Within LAK, CaCoNiAs2 (I-4m2) (+2% biaxial strain in the (110) plane) is found to have a computed band gap of 0.0 eV. A sheet of HfTaSe4 (+2% uniaxial strain in its plane, at right angles to a shortest lattice vector) was studied in r2SCAN, where its work function equals 4.9 eV. Within WC, 2H-SiC (P63mc) (at 10 GPa) is found to have a volume of 10 Å³/atom. Experiment gives SiC (P63mc) at ambient pressure a volume of 10.34 Å³/atom (diffraction). Within vdW-DF-cx, Sn5Ge3O8 (P4mm, #99) (17% unlike-species pairs, P4mm ordering) (remark: doubtful: it includes the strain energy of another functional's geometry) is found to have an energy relative to the Cm order of -3.774 meV/atom. MgCdZn2O4 (P3m1, #156) (10% unlike-species pairs, P3m1 ordering) was studied in PBE, where its formation energy equals -1.6 eV/atom. Within r2SCAN, Mo2GeSi3 (Amm2, #38) (remark: doubtful: it includes the strain energy of another functional's geometry) is found to have a formation energy of -0.4 eV/atom. Pb2HfZrO6 (P4/mmm) (at 8 GPa) was studied in LDA, where its volume equals 13 Å³/atom. Ta5WN6 (P-31m, #162) was studied in SevenNet-l3i5 (machine-learned potential), where its elastic constant C44 equals 126.1 GPa. Within LDA+SOC, B4N3P (Amm2) (remark: doubtful) is found to have a hole mass (harmonic mean over directions) of 0.478 m_e. WRe (Cmmm) (-1% biaxial strain in the (100) plane) was studied in PBE, where its volume equals 15 Å³/atom. SnSi7Ge8 (Cm, #8) was studied in MACE-MPA-0 (machine-learned potential), where its shear modulus (Hill average) equals 37.35 GPa, its Young's modulus (Hill average) equals 95.27 GPa, its Poisson's ratio (Hill average) equals 0.275, its Vickers hardness (empirical estimate) equals 5.640 GPa, its longitudinal speed of sound in a polycrystal equals 5.397 km/s and its transverse speed of sound in a polycrystal equals 3.005 km/s. Within PET-OMAD-S (machine-learned potential), Sn2HgSeTe2 (P-3m1) is found to have a shear modulus (Hill average) of 10.42 GPa, a Young's modulus (Hill average) of 29.22 GPa, an elastic constant C11 of 69.74 GPa, an elastic constant C12 of 42.78 GPa, an elastic constant C13 of 40.74 GPa and an elastic constant C33 of 60.84 GPa.